{"formula": "LiZr2Ge2", "sg": "P4/mbm", "case": "spin-orbit: if heavy", "xc": "phonons alone in r2SCAN, at 300 K", "intrinsic (phonon-limited) resistivity ρ_e-ph at T = 300 K (r²SCAN plus SOC correction, if any) [μΩ cm]": 61.25, "electron MFP at 300 K (r²SCAN, incl. SOC correction if any) [nm]": 5.3}
{"formula": "MgZn2NF3", "sg": "P4/mmm", "case": "(112) surface", "xc": "r2SCAN", "remark": "may be polar", "surface energy σ [J m⁻²]": 1.25}
{"formula": "CuFeO2 (cuprous ferrite)", "sg": "I-4m2", "xc": "r2SCAN+U", "maximum local moment m_max [μB]": 3.70, "saturation magnetization [T]": 0.00, "energy gain of the FM state over the most stable alternative spin configuration [meV per magnetic atom]": -230, "measured": "CuFeO2 (delafossite, rhombohedral, R-3m): saturation moment per atom = 1.25 μB (powder, in a saturating field, 8 K, pulsed-field magnetization); CuFeO2 (R-3m): ordered moment = 4.4 μB (for Fe, by neutron diffraction)"}
{"formula": "BeSiAs2", "sg": "P-42c", "xc": "r2SCAN", "heat of formation [eV/atom]": -0.29}
{"formula": "Sc6In2O", "sg": "Fm-3m", "xc": "r2SCAN, with independent particles", "imaginary part of the film's refractive index at 365 nm": 1.80, "film RI at 365 nm": 2.08}
{"formula": "AcVO4", "sg": "P21/c", "case": "temperature: 600", "xc": "Boltzmann equation in r2SCAN", "average lattice thermal conductivity at 600 K (r2SCAN) [W/m-K]": 1.45, "minimum principal component of κ_ph(600 K) from the BTE at the r²SCAN level [W/m-K]": 1.31, "lattice thermal conductivity anisotropy ratio κ_max/κ_min at 600 K (BTE, r2SCAN)": 1.27, "mean ratio of phonon line width to phonon frequency at 600 K (DFT-BTE, r2SCAN) [%]": 5.50, "off-diagonal share of the lattice thermal conductivity at 600 K from r2SCAN Boltzmann transport [%]": 30.00}
{"formula": "Hf3P4(321)", "sg": "I-43d", "xc": "r2SCAN", "surface energy σ [J m⁻²]": 1.13}
{"formula": "AlGe2P", "sg": "Pmm2", "case": "temperature: 300", "xc": "HSE06", "largest principal value of the lattice thermal conductivity tensor at 300 K (HSE06, phonon BTE) [W/m-K]": 37.06, "HSE06-BTE average κ_lat at 300 K with no isotope scattering [W/m-K]": 28.33, "four-phonon scattering fraction for heat-carrying phonons at 300 K (BTE, HSE06) [%]": 6.4, "phonon mean free path at 50% cumulative lattice thermal conductivity at 300 K (BTE, HSE06) [nm]": 221.6, "lattice contribution to the a-axis thermal conductivity at 300 K (HSE06 + BTE) [W/m-K]": 37.06, "κ_lat along the b axis at 300 K from the phonon Boltzmann equation in HSE06 [W/m-K]": 15.55}